With r2SCAN meta-GGA, we obtain for Ir9In5B4 (P-62m) a magnetic moment of 0.00 μB per atom.
Calculations on antiperovskite Ti₃TlC with r2SCAN meta-GGA yield a magnetic moment of 0.00 μB per atom.
Calculations on kagome Fe3Sn2 (R-3m) with r2SCAN+rVV10 yield a magnetic moment of 1.44 μB per atom. When Fe3Sn2 (R-3m) is measured, the net moment is 1.18 μB/atom (roughly, at 5 K).
Calculations on Hf₂GaSb₃ (P4̄m2, no. 115) with rev-vdW-DF2 yield a magnetic moment of 0.00 μB per atom.
With r2SCAN+rVV10, we obtain for K2Te (Fm-3m) a magnetic moment of 0.00 μB per atom.
Calculations on Fe₅Co₃ (Im3̄m, no. 229) with r2SCAN meta-GGA yield a magnetic moment of 2.38 μB per atom.
Calculations on CaPd₅As₂ (Immm, no. 71) with r2SCAN meta-GGA yield a magnetic moment of 0.00 μB per atom.
Calculations on SrV₃O₉ (C222₁, no. 20) with r2SCAN+U (remark: the magnetic order is undecided) yield a magnetic moment of 0.08 μB per atom.